DFT results

Compound & Space group & System & Method & Remark & Result & experiment \\
\hline
Bi3 Ca4 O14 Sb1 & #12 & - & DFT-r2SCAN & - & volume 13.9 Å³ per atom & - \\
C6H10Br2HgN2S4 & #2 & - & HSE06+D3 & - & longest distance from H to its first shell of neighbours 1.094 Å & - \\
As1 Ga3 In1 Sb3 & #25 & - & PET-MAD-S 1.6 (machine-learned potential) & - & volume 28.7 Å³ per atom & - \\
CrVO4-type PVO4 & - & moments aligned ↑↑↓↓ & SCAN & - & magnetic moment 0.00 μB per atom & - \\
Sn4C2TeSe & P-6m2 & - & DFT (LDA) & - & density of states within about 0.2 eV of the Fermi level 0.388 states/eV per atom & - \\
Al2 In4 La3 & #12 & - & AM05 & doubtful: it includes the strain energy of another functional's geometry & formation energy -0.49 eV per atom & - \\
C28H30O2S2 & P-1 & at 1 GPa & rVV10 & - & volume 8.7 Å³ per atom & C28H30O2S2 (P-1) at ambient pressure: volume 9.95 Å³/atom (293 K, diffraction) \\
NbCrPt6 & P4/mmm & - & DFT-PBEsol & - & formation energy -0.45 eV per atom & - \\